{"formula": "tetragonal VFeCa₂O₆", "sg": "P4/mmm", "xc": "GGA-PBEsol", "formation energy [eV/atom]": -2.49}
{"formula": "wurtzite CdSe", "sg": "P63mc", "experiment": "formation enthalpy -143 kJ/mol (298 K, experimental value quoted from handbooks)", "xc": "r²SCAN", "formation energy [eV/atom]": -0.75}